When Ag2CuGeS4 [I-4] is calculated with GGA-PBEsol, the density of electronic states g(E) within roughly 0.2 eV on either side of the Fermi level is 0.672 states/eV per atom, the VRH shear modulus G is 18.73 GPa, the Young's modulus (Voigt–Reuss–Hill average) is 51.92 GPa, the single-crystal elastic constant C11 is 92.24 GPa, the single-crystal elastic constant C12 is 73.84 GPa and the single-crystal elastic constant C13 is 66.99 GPa.

We ran BEEF-vdW on TaFeCoSi [F-43m] and found that its density of electronic states g(E) within roughly 0.2 eV on either side of the Fermi level is 0.243 states/eV per atom, its Fermi velocity averaged over the Fermi surface is 2.608 10⁵ m/s, its spin polarization P close to the Fermi level is 96.89 %, its VRH shear modulus G is 82.38 GPa, its Young's modulus (Voigt–Reuss–Hill average) is 220.8 GPa and its single-crystal elastic constant C11 is 306.6 GPa.

We ran WC on Mg2YSi2 [P4/mmm] (under biaxial strain of +1.6% in the (001) plane) and found that its density of electronic states g(E) within roughly 0.2 eV on either side of the Fermi level is 0.345 states/eV per atom, its strain-induced change in total energy is 4.627 meV/atom and its average in-plane normal stress (+ tensile, − compressive) is 2.433 GPa.

We ran r²SCAN+SOC on CoB [P-6m2] (fixed RuB cell) and found that its density of electronic states g(E) within roughly 0.2 eV on either side of the Fermi level is 0.510 states/eV per atom, its max. atomic spin moment m_s is 1.155 Bohr magnetons and its maximum absolute local orbital moment is 0.035 Bohr magnetons.

When PtCd3 [C2/m] is calculated with N12, the density of electronic states g(E) within roughly 0.2 eV on either side of the Fermi level is 0.346 states/eV per atom and the Fermi velocity averaged over the Fermi surface is 9.085 10⁵ m/s.

When TaNi2Si2 [I4/mmm] (on the lattice of HfNi2Si2) is calculated with HSE, the density of electronic states g(E) within roughly 0.2 eV on either side of the Fermi level is 0.298 states/eV per atom.

We ran rSCAN on Heusler NbCo2Al (under biaxial strain of +1.6% in the (001) plane) and found that its density of electronic states g(E) within roughly 0.2 eV on either side of the Fermi level is 0.215 states/eV per atom, its Fermi velocity averaged over the Fermi surface is 4.405 10⁵ m/s, its spin polarization P close to the Fermi level is 99.96 % and its max. atomic spin moment m_s is 1.182 Bohr magnetons. When unstrained NbCo2Al (Fm-3m) is measured, the ordered moment is 0.67 μB (for Co).

When HfTaCS [P-6m2] is calculated with r²SCAN+SOC, the density of electronic states g(E) within roughly 0.2 eV on either side of the Fermi level is 0.317 states/eV per atom.

We ran HSEsol on InAu2Sb [R-3m] (uniaxial [1-100] strain of +1.6%) and found that its density of electronic states g(E) within roughly 0.2 eV on either side of the Fermi level is 0.375 states/eV per atom, its Fermi velocity averaged over the Fermi surface is 12.51 10⁵ m/s, its strain-induced change in total energy is -0.733 meV/atom and its uniaxial stress (tension positive) is -0.382 GPa.

When W5Nb3 [P-4m2] is calculated with GGA-PBEsol (remark: doubtful), the density of electronic states g(E) within roughly 0.2 eV on either side of the Fermi level is 0.816 states/eV per atom.

When AlB2-type YB2 is calculated with LDA, the density of electronic states g(E) within roughly 0.2 eV on either side of the Fermi level is 0.337 states/eV per atom and the Fermi velocity averaged over the Fermi surface is 5.876 10⁵ m/s.

We ran GGA-PBEsol on Ag4Al3 [Immm] (under biaxial strain of +2% in the (001) plane) and found that its density of electronic states g(E) within roughly 0.2 eV on either side of the Fermi level is 0.291 states/eV per atom, its strain-induced change in total energy is 5.929 meV/atom and its average in-plane normal stress (+ tensile, − compressive) is 2.932 GPa.